Computed values

zinc-blende ZnTe by HSE06@PBE => computed minimum vertical band gap 2.377 eV; vs expt.: band gap 2.25 eV (zinc blende)
SnTi2ZrS8, nanosheet, biaxially strained in plane by +4% by MS2 => computed minimum vertical band gap 1.140 eV
ordered PbS0.2Se0.4Te0.4 (R3m, no. 160), +2.4% biaxial strain in (0001), no Poisson relaxation by HSE06 => computed minimum vertical band gap 0.981 eV
ordered K1.5Li1.5Bi (P-6m2, no. 187) by HSE06+D4 => computed minimum vertical band gap 0.624 eV
zinc-blende gallium nitride by HSE06@PBE => computed minimum vertical band gap 2.906 eV; vs expt.: band gap 3.23 eV (zincblende, 298 K)
SrHfO3 (R3m), at 20 GPa by RPBE => computed minimum vertical band gap 4.141 eV; vs expt.: SrHfO3 (Pnma): band gap 6.1 eV (film, spectroscopic ellipsometry)
Mo3SSe5, nanosheet by PW91 => computed minimum vertical band gap 1.482 eV
Ba2ZrTiO6 (P4/mmm) by GLLB-SC => computed minimum vertical band gap 3.962 eV
ordered GaTe0.75Se0.25 (P3m1, no. 156) by HSE06@PBE => computed minimum vertical band gap 0.882 eV
LiSbNF (R3m, no. 160) by PBE0@PBE => computed minimum vertical band gap 3.943 eV
PbAl2SrO6 (R32, no. 155), under 12 GPa pressure by PBE0 => computed minimum vertical band gap 1.801 eV
tungsten disulfide (P6_3/mmc, no. 194), (0001) biaxial strain, ε = -1% by LDA => computed minimum vertical band gap 2.036 eV; vs expt.: unstrained WS2 (P63/mmc): smallest direct gap 1.98 eV (300 K, A exciton transition energy, exciton binding not added)
zinc-blende silicon carbide by GFN1-xTB (tight binding) => computed minimum vertical band gap 3.830 eV; vs expt.: smallest direct gap 6.0 eV (3C, 298 K)
ordered Ge0.5Si0.5O2 (C2, no. 5), +4.5% biaxial strain in (001), no Poisson relaxation by HSE06@PBE => computed minimum vertical band gap 5.970 eV
ordered Hf0.25Zr0.25Ti0.5O2 (Pm, no. 6), [001]–[010] shear strain: +3% by AM05 => computed minimum vertical band gap 3.397 eV
zinc-blende ZnS (F-43m, no. 216) by PBEsol => computed minimum vertical band gap 2.085 eV; vs expt.: band gap 3.54 eV (zincblende, 300 K, direct)